DFT results

DFT (PBE) gives Sr2BiTaO6 (space group P4/mmm) a heat of formation of -2.31 eV per atom.

PBE+D3 gives ordered ZnS₀.₅Te₀.₅ (space group R3m, no. 160) (remark: doubtful: the gap is so narrow that the bands may be inverted) a conduction-band effective mass of 0.10 mₑ.

DFT (PBE) predicts that MnZrO₃ (space group R3c, no. 161) (-3% isotropic strain within the (0001) plane) has an out-of-plane strain normal to (0001) of 3.154 %.

vdW-DF-C09 gives ScB7P8 (space group Imm2) a density of states within about 0.4 eV of the Fermi energy of 0.219 states/eV per atom.

DFT (PBEsol) gives Ba3SrTe4 (space group Pm-3m) (+2% uniaxial strain along [110]) (remark: without LO-TO splitting) a top zone-centre optical mode of 112 cm^-1.

DFT (r2SCAN) gives In2O3 (space group Pbcn) (remark: doubtful) a directional harmonic mean hole mass ⟨1/mh*⟩⁻¹ of 2.041 mₑ.

DFT (r2SCAN) gives LiPN2 (space group I-42d) (-1.5% biaxial strain in the (001) plane) a directional harmonic mean hole mass ⟨1/mh*⟩⁻¹ of 1.358 mₑ.

DFT (LDA) gives ordered Ga₀.₅Al₀.₅ (space group R-3m, no. 166) (-1.5% isotropic strain within the (10-10) plane) a volume of 16.3 A^3/atom.

DFT (PBEsol) predicts that fcc Ni (uniaxial strain ε = +1.6% along [001]) has a D_calc of 9.354 g/cm3, an avg. NN distance rNN of 2.434 Å, a shortest Ni–neighbor distance in the first coordination shell of 2.434 Å, a maximum distance from Ni to its first-shell neighbors of 2.461 Å and a mean transverse strain ε_trans of -0.565 %. In experiments on unstrained Ni (fcc, Fm-3m), the density is 8.91 g/cm³ (298 K).

MS2 gives ordered Mg₀.₅Zn₀.₅Se (space group P4/mmm, no. 123) a heat of formation of -0.85 eV per atom.

MACE-MPA-0 (machine-learned potential) predicts that Mn₅Co₃ (space group Im-3m, no. 229) has a heat of formation of -0.02 eV per atom.

MEAM (force field) gives CoCu (space group P-6m2, no. 187) (+1.5% isotropic strain within the (10-10) plane) a strain energy per atom of 4.473 meV per atom and an average in-plane stress (tensile positive) of 4.014 GPa.

HSE06@PBE predicts that HfZrO4 (space group P-4m2) (+1.2% shear strain between [001] and [110]) has a theoretical minimum direct band gap of 6.406 eV.

HSE06@PBE gives thortveitite-type In2Ge2O7 (space group C2/m) (+2% uniaxial strain along [010], other dimensions held) a theoretical band gap of 3.57 eV. In the lab, unstrained In2Ge2O7 (C2/m) shows a band gap of 4.43 eV.

PBE+D3(BJ) predicts that MoReS3Se (space group Pmm2) has a cell parameter a of 3.140 Å, a unit cell dimension b of 12.23 Å, a unit-cell edge length c of 5.500 Å, a D_calc of 7.191 g/cm3, an avg. NN distance rNN of 2.413 Å and a shortest Se–neighbor distance in the first coordination shell of 2.532 Å.

DFT (PBE) predicts that Ti₆BSi₂ (space group P-62m, no. 189) (+2% isotropic strain within the (0001) plane) has an out-of-plane strain normal to (0001) of -1.580 %.

bond-order (force field) predicts that hexagonal ZnTe (space group P6₃mc, no. 186) (+2.4% isotropic strain within the (0001) plane) has a strain energy per atom of 8.904 meV per atom and an average in-plane stress (tensile positive) of 2.050 GPa.

DFT (r2SCAN) gives NaMgP (space group P63mc) (+1.5% biaxial strain in the (0001) plane) a theoretical band gap of 1.47 eV.

non-SCC DFTB (tight binding) predicts that 3C-SiC (space group F-43m, no. 216) has a volume of 10.5 A^3/atom. In the lab, SiC (F-43m) shows a volume of 10.35 Å³/atom (diffraction).

PBE+D3(BJ) gives AlCl₃ (space group C2/m, no. 12) (-2.25% isotropic strain within the (001) plane) a strain energy per atom of 7.414 meV per atom and an average in-plane stress (tensile positive) of -2.371 GPa.

DFT (PBE) gives ordered ZnS₀.₅Se₀.₅ (space group Cm, no. 8) a theoretical minimum direct band gap of 1.514 eV.

DFT (PBEsol) gives a sheet of HfZr₂Se₆ an EA of 5.15 eV.

PW91 gives HfSiO₄ (space group Cmmm, no. 65) a conduction-band effective mass of 0.52 mₑ.

DFT (PBE) predicts that SrPbTi₂O₆ (space group I-42m, no. 121) ((001)-plane biaxial strain: +1%, cell clamped out of plane) has a theoretical minimum direct band gap of 1.931 eV.

DFT (PBE) gives InYAl2N4 (space group Pmm2) a volume of 13.0 A^3/atom.

hybrid DFT (HSE06) gives antifluorite Mg2Ge (space group Fm-3m) a theoretical band gap of 0.55 eV. When Mg2Ge (Fm-3m) is measured, the band gap is 0.55 eV (polycrystal, thermal gap, extrapolated to 0 K).

rSCAN predicts that a sheet of BiSbSeTe₂ (strained +4% along both in-plane axes) (remark: doubtful) has an EA of 5.21 eV.

rVV10 predicts that NbPtS2Se2 (space group C2/m) has a theoretical band gap of 0.00 eV.

DFT (r2SCAN) predicts that InGa₂N₂As (space group Cm, no. 8) has a theoretical band gap of 0.00 eV.

DFT (PBEsol) predicts that Sc3In2N5 (space group C2/m) has a theoretical band gap of 1.14 eV.

PET-OMat-S (machine-learned potential) gives InAl₃AsBi₃ (space group Cm, no. 8) (remark: without LO-TO splitting) a top zone-centre optical mode of 323 cm^-1.

WC predicts that rutile-type FeF₂ has a theoretical band gap of 0.29 eV.